Within hybrid DFT (HSE06), hexagonal PbZnSe₂ (P6̄m2) (remark: doubtful: the step to a band edge, which was taken from another method's bands, may not hold here) is found to have a calculated E_gap of 0.5 eV.
Experiment gives CsCuO2 (Cmcm) a = 5.22, b = 12.19, c = 5.43 Å (diffraction, on the paper's own axes). orthorhombic CsCuO₂ (Cmcm) (-0.75% biaxial strain in the (001) plane) was studied in DFT (PBEsol), where its unit-cell parameter a equals 5.220 angstrom, its b-axis lattice constant equals 11.90 angstrom, its cell parameter along the c axis equals 5.462 angstrom, its mass density equals 4.473 g/cm3, its average distance from each atom to its closest neighbor equals 2.092 angstrom and its distance from oxygen to the closest atom in its first coordination shell equals 1.826 angstrom.
Within r²SCAN+D3(BJ), monoclinic ordered YBiSe₁.₅Te₁.₅ (Cm) (-3% biaxial strain in the (100) plane) is found to have a unit-cell parameter a of 20.74 angstrom, a b-axis lattice constant of 4.113 angstrom, a cell parameter along the c axis of 7.117 angstrom, a mass density of 6.692 g/cm3, an average distance from each atom to its closest neighbor of 2.899 angstrom and a distance from tellurium to the closest atom in its first coordination shell of 2.958 angstrom.
Within hybrid DFT (HSE06), a two-dimensional (2D) nanosheet of ordered Hf₀.₅Ti₀.₅SSe (+0.5% uniaxial strain along a shortest lattice vector) is found to have a calculated E_gap of 0.9 eV.
orthorhombic ZrWO₅ (Pmn2₁) (+2.4% biaxial strain in the (010) plane) was studied in DFT (PBEsol), where its unit-cell parameter a equals 3.931 angstrom, its b-axis lattice constant equals 3.858 angstrom, its cell parameter along the c axis equals 13.71 angstrom, its mass density equals 5.670 g/cm3, its average distance from each atom to its closest neighbor equals 1.907 angstrom and its distance from oxygen to the closest atom in its first coordination shell equals 1.777 angstrom.
As measured, unstrained Mg2SiO4 (Fd-3m) has a highest zone-centre phonon of 834 cm⁻¹ (Raman). trigonal Mg₂SiO₄ (P3̄m1) (+2% uniaxial strain along [0001], other dimensions held) was studied in MACE-MPA-0 (machine-learned potential) (remark: without LO-TO splitting), where its ω_max(Γ) equals 885 cm^-1.
trigonal TlGaBi₂ (P3m1) was studied in PET-OMat-S (machine-learned potential), where its lowest zone-center optical phonon frequency (negative if imaginary) equals 18.29 cm^-1.
Within DFT (PBEsol), vacancy-ordered double perovskite Rb2SnBr6 (Fm-3m) (+1% biaxial strain in the (110) plane) is found to have an electron band mass of 0.39 m0.
Co3Pt2Cu3 (P4mm) (-3% biaxial strain in the (001) plane, other dimensions held) was studied in DFT (PBEsol), where its DOS within ~0.2 eV of EF equals 0.843 states/eV per atom, its near-EF spin polarization equals -49.65 %, its maximum spin magnetic moment on a single atom equals 1.627 Bohr magnetons, its elastic strain energy equals 33.73 meV atom⁻¹ and its mean in-plane stress σ∥ (positive = tensile) equals -16.12 GPa.
Within r²SCAN+rVV10, In4AlP5 (R3m) (+2% uniaxial strain along [0001]) is found to have a harmonic mean of the directional hole effective masses of 0.219 m0.
monoclinic ordered ZnSnP₁.₅As₀.₅ (C2) (-1% biaxial strain in the (010) plane) was studied in PBEsol+U, where its calculated minimum direct band gap equals 0.760 eV.
Within DFT (PBE), monoclinic ordered Hf₀.₅Zr₀.₅O₂ (Pc) (at 4.5 GPa) is found to have a maximum first-shell Hf–neighbour separation r_max of 2.237 angstrom and a relative change in volume ΔV/V0 of -2.487 %.
Within DFT (PBE), monoclinic SrAl₆HfO₁₂ (C2) (+1.5% biaxial strain in the (001) plane, other dimensions held) is found to have an average distance from each atom to its closest neighbor of 1.815 angstrom, a distance from oxygen to the closest atom in its first coordination shell of 1.708 angstrom and a maximum first-shell O–neighbour separation r_max of 1.859 angstrom.
Measurements on AlGa2N3 (alloy, P63mc) find a band gap of 4.09 eV (film, photoluminescence peak). trigonal AlGa₂N₃ (P3m1) was studied in DFT (PBEsol), where its calculated E_gap equals 2.2 eV.
Within DFT (LDA), rhombohedral MgScGaO₄ (R3m) (+3% uniaxial strain along [0001]) is found to have an electron band mass of 0.40 m0.
Within DFT (LDA), orthorhombic ordered Hg₀.₅Cd₀.₅Se₀.₅Te₀.₅ (Pmm2) (-1.5% biaxial strain in the (010) plane) is found to have an atomic volume of 30 Å³ per atom.